Calculated properties

monoclinic Al4P3As (Cm) / PET-OMat-S (machine-learned potential) / mean atomic volume 21.5 Å3/atom
TaTiW2 (P2/m) / DFT-LDA / N(E) within ~0.4 eV of EF 1.021 states/eV per atom
rutile GeO2 (P42/mnm), (100) surface, 4.4 Å film / HSE03 / calculated band gap 4.08 eV; vs experimental value: bulk GeO2 (rutile, P42/mnm): band gap 4.68 eV (10 K, optical absorption)
fcc cobalt metal, (1 1 1) facet, film 8.1 angstroms in thickness / optB88-vdW (remark: doubtful: it includes the strain energy of another functional's geometry) / surface energy σ 2.45 J/m2; vs experimental value: Co (Fm-3m): mean surface energy 2.282 J/m² (high temperature, near melting point)
layered hexagonal aluminium nitride, (11-20) facet, film 9.9 angstroms in thickness / r2SCAN+D3(BJ) / surface energy σ 2.52 J/m2
BiBr3 (P-31m), Te substituting for Br, 16.7% Te / PBE+D3(BJ) / a-axis length 7.265 angstrom / c-axis lattice parameter 6.173 angstrom / avg. dopant–NN distance (2 neighbors) 3.020 angstrom / ΔV/V (per-atom volumes) -0.606 %
tetragonal HfTi2N3 (I4/mmm) / rSCAN / N(E) within ~0.4 eV of EF 0.378 states/eV per atom
Ge4TeSe3, atomically thin sheet / DFT (PBE) / enthalpy of formation -0.16 eV/atom
rhombohedral MgZnO2 (R3m), (11-20) facet, film 6.5 angstroms in thickness / DFT (PBEsol) / ionization potential 5.62 eV
monoclinic K6Si2O7 (P21/c), Cl at the O position (Cl_O) (site 3 of 4), 1 out of 14 / DFT (PBEsol) / calculated width of the largest electronic gap close to EF 3.136 eV / calculated energy gap between occupied and unoccupied states 0.000 eV
monoclinic Sb4SeTe5 (P2/m), atomically thin sheet, 1L / r2SCAN+D3(BJ) (remark: doubtful) / hole effective mass (harmonic mean over directions) 0.545 m0
SnGe2Sb6Te12, sheet / PW91 (remark: doubtful: it includes the strain energy of another functional's geometry) / alloy formation energy referenced to the corresponding GeSb2Te4 and SnSb2Te4 sheets 2.735 meV per atom
trigonal InGaP2 (P3m1), (11-20) facet, film 8.0 angstroms in thickness / PBEsol+D3 / electron affinity (EA) 3.69 eV
trigonal SnGe2 (P3m1) / r2SCAN meta-GGA (remark: doubtful: it includes the strain energy of another functional's geometry) / enthalpy of formation 0.05 eV/atom
cubic LiMg2Ag (Fm-3m) / revTPSS / N(E) within ~0.4 eV of EF 0.318 states/eV per atom
alpha-Ti (P63/mmc), (10-10) surface, 7.6 Å film / DFT (PBEsol) / calculated band gap 0.00 eV; vs experimental value: bulk Ti (P63/mmc): band gap 0 eV (a metal, no gap)
trigonal Ga5AlN6 (P3m1) / rSCAN / calculated width of the largest electronic gap close to EF 2.623 eV / calculated energy gap between occupied and unoccupied states 2.623 eV
trigonal In2AlGaTe4 (P3m1) / r2SCAN+rVV10 (remark: doubtful: it includes the strain energy of another functional's geometry) / enthalpy of mixing ΔH_mix from the P-6m2 end members InGaTe2 and InAlTe2 -4.519 meV per atom
hexagonal PtAs (P63/mmc), (11-20) facet, film 7.8 angstroms in thickness / DFT (PBEsol) / electron work function 4.38 eV
monoclinic MoSSe (Cm), atomically thin sheet, N = 3 layers / HSE06@PBE (remark: doubtful) / ionization potential 5.33 eV
Hf3SSe2Te3, neutral Se-on-Te antisite (Se_Te) (site 3 of 3) in a sheet, simulation box of 27 atoms / DFT (PBE) / out-of-plane distance between the outermost atoms 3.425 angstrom / mean radial displacement of the defect's first coordination shell (positive outward) -0.029 angstrom / displacement d_max of the most displaced host atom 0.042 angstrom
bcc indium metal / PET-OMat-S (machine-learned potential) / mean atomic volume 27.7 Å3/atom; vs experimental value: In (I4/mmm): volume 26.14 Å³/atom (diffraction)
Ni3Zn2Sn2 (C2/m), (001) surface, 9.4 Å film / DFT-LDA / surface energy σ 1.78 J/m2
trigonal Ni2In3 (P-3m1) / DFT (PBE) / mean atomic volume 18.4 Å3/atom; vs experimental value: volume 17.65 Å³/atom (diffraction)